Calculated properties

| formula | space group | case | theory | remark | result | expt. |
|---|---|---|---|---|---|---|
| EuNiGe3 | I4mm, tetragonal | - | DFT-r2SCAN | without LO-TO splitting | highest zone-center phonon frequency 253 cm⁻¹ | - |
| CsNaS | R-3m, rhombohedral | - | DSH | - | calculated smallest direct gap 4.465 eV | - |
| geikielite (MgTiO3) | R-3 | +1% biaxial strain in the (11-20) plane | PET-OMat-S+D3(BJ) (machine-learned potential) | - | volume 10 Å³ per atom | unstrained MgTiO3 (R-3): volume 10.25 Å³/atom (diffraction) |
| K2Li2HfTe4 | C222 | - | DFT-PBEsol | - | formation energy -1.0 eV per atom | - |